DFT results

With SevenNet-l3i5 (machine-learned potential), we obtain for monoclinic lutetium gallium aluminum oxide (Lu₂GaAlO₆) [No. 8] a GH of 57.27 GPa, a modulus of elasticity (Hill average) of 147.5 GPa, a Poisson's ratio from the Hill-averaged bulk and shear moduli of 0.288, a polycrystalline longitudinal sound velocity of 5.065 km/s, a polycrystalline shear wave velocity of 2.765 km/s and a Debye temperature ΘD from the average sound velocity of 400.7 K.
With PBEsol, we obtain for InSbNAs [P3m1] a formation energy per atom of 0.3 eV atom⁻¹.
With PBEsol, we obtain for monoclinic ordered Cd₀.₂₅Zn₀.₇₅S [No. 6] ((100)-plane biaxial strain: -0.8%) a static relative permittivity of 9.
With PBEsol, we obtain for cubic Ni₄TiAl₃ intermetallic [No. 229] (at the lattice parameters of Ni₄Al₃Sn) a DOS near EF (about ±0.2 eV) of 0.632 states/eV per atom, a GH of 68.58 GPa, a modulus of elasticity (Hill average) of 177.5 GPa, a single-crystal elastic constant C11 of 195.5 GPa, a single-crystal elastic constant C12 of 117.7 GPa and a single-crystal elastic constant C44 of 100.2 GPa.
With PBEsol, we obtain for HFeSe2 [Pnnm] (+4.5% biaxial strain in the (100) plane, other dimensions held) a magnetic moment per atom of 0.3 μB/atom.
With LDA, we obtain for hexagonal ordered Sn₀.₅Ge₀.₅ [No. 186] (remark: without LO-TO splitting) a highest-frequency Γ mode without LO–TO splitting of 243 cm⁻¹.
Calculations on hexagonal hafnium molybdenum nitride (HfMoN₂) [No. 187] with vdW-DF-cx (remark: without LO-TO splitting) yield a highest-frequency Γ mode without LO–TO splitting of 562 cm⁻¹.
Calculations on monoclinic Sr₄SbNbO₈ [No. 12] with SevenNet-l3i5 (machine-learned potential) yield an average volume per atom of 16 A^3/atom.
Calculations on trigonal Zn₆S₅Se [No. 156] with PBEsol yield a formation energy per atom of -0.8 eV atom⁻¹.
With rSCAN, we obtain for hexagonal aluminum nitride (AlN) [No. 194] (P63/mmc starting geometry) an energy difference ΔE with respect to the wurtzite phase of 791.4 meV atom⁻¹.
Calculations on trigonal Sb₃Al₃PAs₅ [No. 156] with PET-OMat-S (machine-learned potential) yield a formation energy per atom of 0.0 eV atom⁻¹.
With r2SCAN+D3(BJ), we obtain for hexagonal tin oxide (SnO₂) [No. 186] an average volume per atom of 13 A^3/atom. When SnO2 (P42/mnm) is measured, the volume is 11.97 Å³/atom (diffraction).